Simulation summary

formula, symmetry, case, measured, method, remark, result
AuInI4 (gold indium iodide), #82, -, -, r2SCAN, without LO-TO splitting, highest zone-center phonon frequency 174 cm⁻¹
TlCaRhI6 (thallium calcium rhodium iodide), #149, -, -, HSE06, -, volume 42.0 Å³ per atom
Z-phase TaCrN, P4/nmm, +1% biaxial strain in the (100) plane, -, HSE06, -, volume 11.0 Å³ per atom
LaOI, #129, -, -, rev-vdW-DF2, -, formation energy -3.10 eV per atom
YScAu2Ge2 (yttrium scandium gold germanide), #156, -, -, HSE06, -, formation energy -0.87 eV per atom
WMo2Cr intermetallic, #216, -1.5% biaxial strain parallel to (001), -, BEEF-vdW, -, "energy relative to the unstrained cell 12.02 meV/atom; mean in-plane stress, positive in tension -8.466 GPa"
RbNaMgSe2, I-4m2, -, -, r2SCAN, -, volume 29.0 Å³ per atom
Sr2ZrFeO6, Fm-3m, -, -, r2SCAN+rVV10, "doubtful: the run may have ended in a false, metastable or unconverged electronic or spin state", net magnetic moment 0.20 μB per atom
CuAl4Si (copper aluminum silicide), #166, -, -, PBEsol, -, bulk modulus 90 GPa
In3GaSe2S2, #160, +1.5% uniaxial deformation along [11-20], -, DD-RSH-CAM+SOC, -, computed band gap 1.64 eV
IrGaAl2 intermetallic, #63, -, -, PBEsol, -, elastic Debye temperature 391.3 K
Ba3Ga3Ge2SbO14, #150, -, -, r2SCAN, -, static dielectric constant 10.5
Sc2SrSnO6, R3, -, -, LDA, -, mean electron effective mass 0.51 electron masses
InAlS2, C2, -, -, PET-MAD-S 1.6 (machine-learned potential), doubtful: it relaxed to a cell whose proportions differ from the given one's by over 8%, volume 25.4 Å³ per atom
CsScS2 (cesium scandium sulfide), #194, -, -, PBEsol, -, bulk modulus 51 GPa
Ti6O (titanium oxide), #162, +2% biaxial strain parallel to (11-20), unstrained Ti6O (P-31m): volume 15.43 Å³/atom (diffraction), SevenNet-l3i5 (machine-learned potential), -, volume 15.6 Å³ per atom